| crystal | symmetry | case | method | remark | result | experimental value |
|---|---|---|---|---|---|---|
| indium scandium nitride InScN₂ | P3m1 | - | LDA | - | electron effective mass 0.20 m_e | - |
| lead titanium hafnium oxide Pb₂TiHfO₆ | Pmm2 | -2% biaxial strain in the (001) plane | LDA | - | energy relative to the unstrained cell 8.096 meV/atom; mean in-plane stress, positive in tension -4.522 GPa | - |
| titanium nickel silicide Ti₃NiSi₄ | Pm | - | PBE | - | volume 14.3 Å³/atom | - |
| zincblende aluminium nitride | - | - | PET-MAD-S 1.6+D3(BJ) (machine-learned potential) | without LO-TO splitting | highest zone-center phonon 669 cm-1 | AlN (F-43m): highest zone-centre phonon 646 cm⁻¹ (film, infrared spectroscopic ellipsometry) |